MnMoCr2 in No. 166 / DFT-PBEsol (remark: doubtful) / cell volume per atom 12.2 Å³/atom
BeRbP in No. 187 / DFT-r2SCAN / cell volume per atom 22.4 Å³/atom
BaSnO3 in Imma / vdW-DF-cx / cell volume per atom 14.1 Å³/atom [lab value: BaSnO3 (Pm-3m): volume 13.87 Å³/atom (diffraction)]
AuCu in Pm-3m / DFT-r2SCAN / cell volume per atom 14.5 Å³/atom [lab value: AuCu (P4/mmm): volume 14.39 Å³/atom (diffraction)]